Sr$_{4}$MnFeO$_{6}$ (space group Cc, monoclinic); PBE+U; lattice constant a 5.599 Å; cell length b 11.19 Å; unit-cell edge length c 12.25 Å; cell angle beta (conventional cell) 94.90 degrees
ordered Sn$_{0.5}$Ge$_{0.5}$O (space group P4/nmm, tetragonal), +2% uniaxial strain along [110]; rev-vdW-DF2; mean transverse normal strain -0.275 %
stannite CoCu2SiS4, at a pressure of 10 GPa; TPSS; near-Fermi-level density of states (DOS, window half-width ≈ 0.4 eV) 0.285 states/eV per atom; maximum local spin moment 1.901 μB
MnRhNiSn (space group F-43m, cubic), at 10 GPa; PBEsol; volume 13.5 Å³ per atom
SnPtSe4 (space group P-3m1), -1.5% biaxial strain in the (0001) plane; LDA; calculated band-gap energy 0.00 eV
SiTe3O (space group Cm); PBE (remark: doubtful: it includes the strain energy of another functional's geometry); formation energy from the elements -0.04 eV per atom
CuNi$_{3}$Zn$_{4}$ (space group I4/mmm, tetragonal), +1.6% biaxial strain in the (001) plane; r2SCAN; lattice constant a 5.393 Å; unit-cell edge length c 6.539 Å; density ρ 8.751 g/cc; mean distance to the closest neighbouring atom 2.512 Å; smallest first-neighbour distance of copper 2.512 Å; longest Cu–neighbour distance in the first coordination sphere 2.697 Å
Au (gold); r2SCAN; elastic constant C$_{44}$ 25.53 GPa; isotropic Poisson ratio (VRH) 0.444; longitudinal sound velocity v$_{l}$ (polycrystalline) 3.090 km/s; S-wave velocity of the polycrystalline material 0.979 km/s; θ$_{D}$^el 127.8 K; vs experimental value: C44 = 42 GPa (cubic, single crystal, 296.5 K), Poisson's ratio = 0.42 (hard drawn), longitudinal speed of sound = 3240 m/s (293 K, hard-drawn), transverse speed of sound = 1.2 km/s (polycrystal, 295 K), Debye temperature = 170 K (fcc, 298 K)
MoSnSi (space group P3$_{2}$12, trigonal), -3% biaxial strain in the (0001) plane, other dimensions held; PBE+D2; calculated minimum direct band gap 0.497 eV
SnZnO2 (space group Pm), at 4 GPa; r2SCAN+D3(BJ); longest Zn–neighbour distance in the first coordination sphere 2.102 Å; volumetric change -6.079 %
Fe$_{3}$Co$_{2}$Ni (space group P4/mmm, tetragonal), +1% biaxial strain in the (100) plane; PBE; net magnetic moment μ 2.09 μ_B/atom
SnZnCu2STe3 (space group #1); CHGNet 0.3.0 (machine-learned potential); volume 27.1 Å³ per atom
AlN (space group F-43m), +1.6% biaxial strain in the (110) plane; PBE (remark: without LO-TO splitting); highest Γ-point phonon frequency 622 1/cm; vs experimental value: AlN (F-43m): highest zone-centre phonon = 646 cm⁻¹ (film, infrared spectroscopic ellipsometry)
Cd$_{2}$Ge$_{2}$N$_{3}$I$_{3}$ (space group R3, rhombohedral); PBEsol; volume 23.3 Å³ per atom
CrNiSb (space group P-62m, hexagonal); PBEsol; volume 15.5 Å³ per atom
CrTaTe4 (space group Cmmm); SevenNet-l3i5 (machine-learned potential) (remark: without LO-TO splitting); highest Γ-point phonon frequency 213 1/cm